{"compound": "MnP-type NiSi", "space_group": "Pnma", "system": "10 GPa", "method": "PBEsol", "lowest optical phonon frequency at Γ (imaginary shown as negative) [cm⁻¹]": 169.0}
{"compound": "GeTiO4", "space_group": "Cmmm", "system": "on the lattice of GeSiO4", "method": "PBE", "calculated minimum direct energy gap [eV]": 1.501}
{"compound": "rhombohedral Ga3Al4As7", "space_group": "R3m", "system": "R3m-ordered, unlike-pair fraction 29%", "method": "PBE", "enthalpy of formation [eV per atom]": -0.4}
{"compound": "cubic Pt", "space_group": "Fm-3m", "method": "r2SCAN", "near-Fermi-level density of states (DOS, window half-width ≈ 0.2 eV) [states/eV per atom]": 1.809, "average vF [10⁵ m/s]": 4.201, "Drude plasma energy ħω_p averaged over directions [eV]": 8.638, "(ρλ)_avg over directions [10⁻¹⁶ Ω m²]": 3.662, "measured": "plasma energy 5.15 eV (Drude fit by eye to infrared optical constants)"}
{"compound": "tetragonal Zn2SSe", "space_group": "P-4m2", "system": "(001) in-plane biaxial strain of +1%", "method": "PBE", "static relative permittivity": 10}
{"compound": "NiAs-type CrSb", "system": "initial structure: Pnma", "method": "r2SCAN", "near-Fermi-level density of states (DOS, window half-width ≈ 0.4 eV) [states/eV per atom]": 0.413, "spin polarization near EF [%]": 64.15, "highest spin magnetic moment among all atomic sites [μ_B]": 3.332, "measured": "ordered moment 2.5 μB (for Cr, 5 K, neutron powder diffraction)"}
{"compound": "Ba2RuPbO6", "space_group": "P4/mmm", "method": "HSE06", "calculated Eg [eV]": 0.0}
{"compound": "Sn4CdS5", "space_group": "I-4m2", "method": "SevenNet-0 (machine-learned potential)", "lowest optical phonon frequency at Γ (imaginary shown as negative) [cm⁻¹]": -77.79}
{"compound": "TlPbI3", "space_group": "Pm-3m", "method": "MS2", "lowest optical phonon frequency at Γ (imaginary shown as negative) [cm⁻¹]": -40.02}
{"compound": "cubic Mn6InGaC2", "space_group": "Fm-3m", "system": "without spin polarization", "method": "PBEsol", "calculated Eg [eV]": 0.0}
{"compound": "tetragonal CdCoO2", "space_group": "P-4m2", "system": "+1% uniaxial deformation along [110]", "method": "PBEsol", "a-axis lattice constant [Å]": 3.358, "cell length c [Å]": 4.773, "density ρ [g/cm³]": 6.277, "mean nearest-neighbour (NN) spacing [Å]": 1.999, "minimum distance from Cd to its nearest neighbors [Å]": 2.211, "distance from cadmium to the furthest atom in its first coordination sphere [Å]": 2.211}
{"compound": "monoclinic NiAuAg6In4", "space_group": "Cm", "method": "r2SCAN", "minimum distance from In to its nearest neighbors [Å]": 2.772, "distance from indium to the furthest atom in its first coordination sphere [Å]": 3.242}
{"compound": "BiSbS3", "system": "two-dimensional crystal", "method": "HSE06@PBE", "calculated minimum direct energy gap [eV]": 1.448}
{"compound": "monoclinic SiGeN2O", "space_group": "Cc", "system": "+2% uniaxial deformation along [100]", "method": "PBE+D3(BJ)", "CBM effective mass [m0]": 0.42}
{"compound": "MnFeNi2", "space_group": "Pmm2", "method": "MEAM (force field)", "lowest optical phonon frequency at Γ (imaginary shown as negative) [cm⁻¹]": 45.93}
{"compound": "cubic Ba2ZrTiO6", "space_group": "Fm-3m", "system": "(110) in-plane biaxial strain of +0.8%", "method": "PBEsol", "average volume per atom [Å³/atom]": 14}